DFT results

Compound & Space group & System & measured & Theory & Remark & Result \\
\hline
CdHg2Se2Te & Imm2 & - & - & MACE-MPA-0 (machine-learned potential) & - & volume 26.2 Å³ per atom \\
ordered Hf0.5Ti0.5O2 & P-4m2 & - & - & SevenNet-l3i5 (machine-learned potential) & - & volume 10.7 Å³ per atom \\
ZrHf3Si4 & Pmm2 & - & - & LDA & - & density of states within about 0.2 eV of the Fermi level 0.422 states/eV per atom \\
CuBiOTe & P4/nmm & +3% strain along [001], no Poisson relaxation & - & PBE & - & density of states within about 0.2 eV of the Fermi level 0.138 states/eV per atom \\
CaCu5 & P6/mmm & in the YCu5 lattice & - & PBEsol & - & calculated band gap 0.00 eV \\
zincblende gallium antimonide & - & - & hardness = 450 kgf/mm² (zincblende), longitudinal speed of sound = 4.3 km/s, transverse speed of sound = 2.52 km/s, Debye temperature = 274 K (zincblende, 200 K, calorimetric) & PET-MAD-S 1.6+D3(BJ) (machine-learned potential) & - & Vickers hardness (empirical estimate) 4.368 GPa; longitudinal speed of sound in a polycrystal 4.008 km/s; transverse speed of sound in a polycrystal 2.274 km/s; elastic Debye temperature 246.7 K \\
Ba2ZrSnO6 & P4/mmm & uniaxial [001] strain of +1.5% & - & LDA & doubtful & hole mass (harmonic mean over directions) 1.299 m_e \\
SrPbPI & - & sheet & - & PBE+D3 & doubtful & electron affinity 4.96 eV \\
BaYSiH & P-6m2 & - & - & PBEsol & - & density 4.376 g/cm³; mean distance to the nearest neighbour 2.588 Å; lattice constant a 4.857 Å; lattice constant c 4.742 Å; mean distance from the Y site to its first shell of neighbours 2.371 Å \\
ordered Hf0.5Zr0.5GeSe4 & C222 & - & - & PBEsol & - & formation energy -0.53 eV per atom \\
RuNiAg2 & P4/mmm & - & - & RPBE & - & magnetic moment 0.51 μB per atom \\
Mg2ZnO3 & P-3m1 & - & - & r2SCAN & - & lowest optical phonon at the zone centre (negative if imaginary) 142.3 cm⁻¹; mean electronic relative permittivity 3.457; long-wavelength refractive index (mean over directions) 1.859; birefringence (extraordinary less ordinary index) -0.019 \\
ordered Mg0.5Zn0.5O & Cmmm & relaxed from Cmmm structure 1 & - & PBE & - & bulk modulus 114 GPa \\
GeSi2O6 & C222 & - & - & GLLB-SC & - & electron effective mass 0.60 electron masses \\
CrNbS4 & P-6m2 & - & - & PBE & doubtful & density of states within about 0.2 eV of the Fermi level 0.480 states/eV per atom \\
Ga5Al3N8 & Cm & Cm order with 58% unlike pairs & - & PET-MAD-S 1.6 (machine-learned potential) & - & volume 11.0 Å³ per atom \\
α-quartz silica & P3121 & - & highest zone-centre phonon = 1157 cm⁻¹ (1.5 K, infrared reflectivity fit) & PET-MAD-S 1.6 (machine-learned potential) & without LO-TO splitting & highest zone-center phonon 1113 cm⁻¹ \\
beta-NaFeO2-type zinc germanium nitride & - & strained +4.5% in shear between [001] and [010] & unstrained ZnGeN2 (Pna21): band gap = 3.2 eV & PBEsol & - & calculated band gap 1.79 eV \\
Na2SbNbO6 & P4/mmm & - & - & HSEsol & - & calculated smallest direct gap 3.315 eV \\
Na2MgF4 & I4/mmm & - & - & PET-MAD-S 1.6 (machine-learned potential) & - & formation energy -3.32 eV per atom \\
tetragonal barium titanate & - & - & volume = 12.81 Å³/atom (298 K, diffraction) & SevenNet-0 (machine-learned potential) & - & volume 13.6 Å³ per atom \\
Mo6IrAu & Pm-3 & +2% (110) biaxial strain & - & PBE & - & volume 16.1 Å³ per atom \\
AsGa2AlSb4 & P-4m2 & - & - & PBEsol & - & density of states at the Fermi level 0.153 states/eV per atom \\
NbWO5 & Amm2 & - & - & PBE & - & density 6.134 g/cm³; mean distance to the nearest neighbour 1.928 Å; lattice constant a 3.851 Å; lattice constant b 3.831 Å; lattice constant c 13.09 Å; mean distance from the Nb site to its 6 nearest neighbours 2.025 Å \\